| compound | space group | case | theory | remark | result | lab value |
|---|---|---|---|---|---|---|
| ordered Hg0.25Zn0.75S | P3m1 | +2% biaxial strain in the (10-10) plane, other dimensions held | MACE-MPA-0 (machine-learned potential) | - | energy relative to the unstrained cell 7.542 meV/atom; mean in-plane stress, positive in tension 2.644 GPa | - |
| NaMnBi | P4/nmm | -1.5% biaxial strain in the (110) plane | r²SCAN | - | lattice constant a 4.531 Å; lattice constant c 7.517 Å; density 6.176 g/cm³; mean distance to the nearest neighbour 2.978 Å; strain normal to the (110) plane 1.184 % | unstrained NaMnBi (P4/nmm): a = 4.527, c = 7.672 Å (powder, 16 K, neutron diffraction) |
| AgSn | P3m1 | - | r²SCAN | doubtful | density of states within about 0.2 eV of the Fermi level 0.411 states/eV per atom; mean Fermi velocity 9.519 10⁵ m/s | - |
| AlB3Sb4 | P-6m2 | - | PBE+D3(BJ) | - | formation energy 1.00 eV per atom | - |
| CdSSeZn | P3m1 | - | LDA | - | density 5.259 g/cm³; mean distance to the nearest neighbour 2.402 Å; lattice constant a 3.989 Å; lattice constant c 13.24 Å; mean distance from the Cd site to its 4 nearest neighbours 2.535 Å | - |
| ordered Sc0.8Al0.2N | R-3m | - | PET-OMAD-S (machine-learned potential) | - | volume 10.6 Å³ per atom | - |
| GaGeSbTe4 | - | sheet, +2.4% biaxial strain in its plane | rSCAN | - | calculated band gap 0.21 eV | - |
| MgCd2ZnO4 | Pm | - | GGA-PBEsol | - | mean electron effective mass 0.14 electron masses | - |